Calculated properties

According to LAK, MoGeSi (space group I4mm) has an electronic density of states near the Fermi level (within about 0.2 eV) of 0.069 states/eV per atom.

According to GGA-PBEsol, A15 Mo3Si (space group Pm-3n) (-2% biaxial strain in the (110) plane) (remark: doubtful) has an electronic density of states near the Fermi level (within about 0.2 eV) of 0.398 states/eV per atom.

At the WC level, Al$_2$RuBiO$_6$ (space group R3) (at 5 GPa) shows an electronic density of states near the Fermi level (within about 0.2 eV) of 0.415 states/eV per atom, a degree of spin polarisation around E$_F$ of -91.30 % and a maximum local spin moment of 0.732 μB.

According to GGA-PBE, ordered W$_{0.25}$Mo$_{0.75}$N (space group P2/m) (+3% uniaxial strain along [010]) has an electronic density of states near the Fermi level (within about 0.2 eV) of 0.442 states/eV per atom, a ΔE vs. the undeformed cell of 12.94 meV atom⁻¹ and a uniaxial normal stress (compression negative) of 13.64 GPa.

At the GGA-PBEsol level, face-centered cubic Co shows an electronic density of states near the Fermi level (within about 0.2 eV) of 1.144 states/eV per atom, an average band velocity magnitude at E$_F$ of 3.726 10⁵ m/s, a degree of spin polarisation around E$_F$ of -73.57 %, a Hill-averaged shear modulus G$_H$ of 118.6 GPa, an E$_{VRH}$ of 307.2 GPa and an elastic stiffness constant C$_{11}$ of 343.5 GPa. In experiments on it, the Young's modulus is 199.7 GPa (β (fcc), 298 K) and the C11 is 225 GPa (298 K). In experiments on Co (P63/mmc), the shear modulus is 75 GPa.

At the GGA-PBEsol level, a 2D slab of YLaTe$_6$ shows an electronic density of states near the Fermi level (within about 0.2 eV) of 0.240 states/eV per atom.

According to GGA-PBEsol, Nb2Si3C5 (space group R3m) (+2% uniaxial strain along [0001], other dimensions held) has an electronic density of states near the Fermi level (within about 0.2 eV) of 0.404 states/eV per atom, a ΔE vs. the undeformed cell of 5.342 meV atom⁻¹ and a uniaxial normal stress (compression negative) of 7.313 GPa.

At the GGA-PBE level, ZrV2HfSi4 (space group Pmm2) (at 4 GPa) shows an electronic density of states near the Fermi level (within about 0.2 eV) of 0.496 states/eV per atom.

According to GGA-PBE, Ge$_3$C (space group P3m1) (at 8 GPa) has an electronic density of states near the Fermi level (within about 0.2 eV) of 0.145 states/eV per atom.

According to revPBE, AlTiO₃ (space group R3c, #161) has an electronic density of states near the Fermi level (within about 0.2 eV) of 0.488 states/eV per atom, a degree of spin polarisation around E$_F$ of 100 % and a maximum local spin moment of 0.796 μB.

According to GGA-PBE, TaIr3 (space group Pm-3m) (on the lattice of HfIr3) has an electronic density of states near the Fermi level (within about 0.2 eV) of 0.388 states/eV per atom and an average band velocity magnitude at E$_F$ of 5.742 10⁵ m/s.

According to GGA-PBEsol, Mn$_4$ScEuP$_4$ (space group P2/m) (+0.8% uniaxial strain along [010]) (remark: doubtful) has an electronic density of states near the Fermi level (within about 0.2 eV) of 0.784 states/eV per atom and a degree of spin polarisation around E$_F$ of 19.25 %.

According to GGA-PBEsol, half-Heusler SnPtMn has an electronic density of states near the Fermi level (within about 0.2 eV) of 0.624 states/eV per atom, an average band velocity magnitude at E$_F$ of 5.069 10⁵ m/s, a degree of spin polarisation around E$_F$ of -20.80 % and a maximum local spin moment of 3.632 μB. In experiments on it, the ordered moment is 3.52 μB (cubic half-Heusler, for Mn, 2 K, powder neutron diffraction).

At the r²SCAN level, Ru shows an electronic density of states near the Fermi level (within about 0.2 eV) of 0.760 states/eV per atom and an average band velocity magnitude at E$_F$ of 6.859 10⁵ m/s.

According to optB88-vdW, GaAuSeTe (space group R3m) has an electronic density of states near the Fermi level (within about 0.2 eV) of 0.716 states/eV per atom and an average band velocity magnitude at E$_F$ of 4.252 10⁵ m/s.

According to GGA-PBE, ordered Ta$_{0.25}$Nb$_{0.75}$W (space group Cmmm) (+2.25% shear strain between [001] and [010]) has an electronic density of states near the Fermi level (within about 0.2 eV) of 0.698 states/eV per atom, a ΔE vs. the undeformed cell of 2.729 meV atom⁻¹ and a tangential stress of 2.311 GPa.

According to GGA-PBE, WNb$_2$HfN$_2$ (space group P4mm) has an electronic density of states near the Fermi level (within about 0.2 eV) of 0.739 states/eV per atom.

At the LDA level, C54-TiSi$_2$ (+2% biaxial strain in the (001) plane, other dimensions held) shows an electronic density of states near the Fermi level (within about 0.2 eV) of 0.363 states/eV per atom and a direction-averaged in-plane stress σ$_{ip}$ (positive for tension) of 6.599 GPa.

According to RPBE, Sn$_2$C$_3$Si$_3$ (space group P3m1) has an electronic density of states near the Fermi level (within about 0.2 eV) of 0.213 states/eV per atom.

According to RPBE+SOC, a 2D slab of PtTaS$_4$ (+3% biaxial strain in its plane) has an electronic density of states near the Fermi level (within about 0.2 eV) of 0.568 states/eV per atom.

At the LDA (VWN) level, WTi (space group R$\bar{3}$m) shows an electronic density of states near the Fermi level (within about 0.2 eV) of 1.516 states/eV per atom and an average band velocity magnitude at E$_F$ of 3.796 10⁵ m/s.

At the optB86b-vdW level, TiSi (space group Cmmm) (-1% biaxial strain in the (010) plane) shows an electronic density of states near the Fermi level (within about 0.2 eV) of 0.590 states/eV per atom, an average band velocity magnitude at E$_F$ of 4.195 10⁵ m/s, a ΔE vs. the undeformed cell of 1.808 meV atom⁻¹ and a direction-averaged in-plane stress σ$_{ip}$ (positive for tension) of -1.875 GPa.

At the GGA-PBE level, a 2D slab of VNb$_2$Mo$_3$S$_{12}$ (-1.5% biaxial strain in its plane) shows an electronic density of states near the Fermi level (within about 0.2 eV) of 0.523 states/eV per atom, a ΔE vs. the undeformed cell of 6.575 meV atom⁻¹ and a mean in-plane 2D stress (positive = tensile) of -2.290 N/m.

According to GGA-PBEsol, Pb$_3$Ge (space group C2/m) (on the lattice of Sn3Ge) has an electronic density of states near the Fermi level (within about 0.2 eV) of 0.531 states/eV per atom.

According to GGA-PBE, Nb$_4$C$_2$PS (space group P$\bar{6}$m2) (-1.2% biaxial strain in the (0001) plane) has an electronic density of states near the Fermi level (within about 0.2 eV) of 0.428 states/eV per atom, a ΔE vs. the undeformed cell of 3.631 meV atom⁻¹ and a direction-averaged in-plane stress σ$_{ip}$ (positive for tension) of -3.447 GPa.

At the r²SCAN level, WMoN2 (space group Pmm2) (+3% biaxial strain in the (001) plane) shows an electronic density of states near the Fermi level (within about 0.2 eV) of 0.539 states/eV per atom and an average band velocity magnitude at E$_F$ of 5.243 10⁵ m/s.

According to r²SCAN, Ti$_4$CN$_3$ (space group Cmmm) has an electronic density of states near the Fermi level (within about 0.2 eV) of 0.364 states/eV per atom.

At the r2SCAN+rVV10 level, MoCrB$_8$ (space group C2/m) (+3% biaxial strain in the (010) plane, other dimensions held) shows an electronic density of states near the Fermi level (within about 0.2 eV) of 0.083 states/eV per atom.

At the GGA-PBEsol level, a two-dimensional crystal of WVS₄ (ε_biax = +2.4% in plane) shows an electronic density of states near the Fermi level (within about 0.2 eV) of 0.459 states/eV per atom, a ΔE vs. the undeformed cell of 16.14 meV atom⁻¹ and a mean in-plane 2D stress (positive = tensile) of 3.557 N/m.

At the GGA-PBEsol level, Sn$_4$Cu$_2$AuCo (space group P2/m) shows an electronic density of states near the Fermi level (within about 0.2 eV) of 0.492 states/eV per atom.

At the GGA-PBE level, ReWO$_6$ (space group P4/mmm) (+3.6% shear strain between [001] and [100]) shows an electronic density of states near the Fermi level (within about 0.2 eV) of 0.172 states/eV per atom, a ΔE vs. the undeformed cell of 3.717 meV atom⁻¹ and a tangential stress of 2.388 GPa.

At the r²SCAN level, bcc Ca shows an electronic density of states near the Fermi level (within about 0.2 eV) of 1.446 states/eV per atom and an average band velocity magnitude at E$_F$ of 4.233 10⁵ m/s.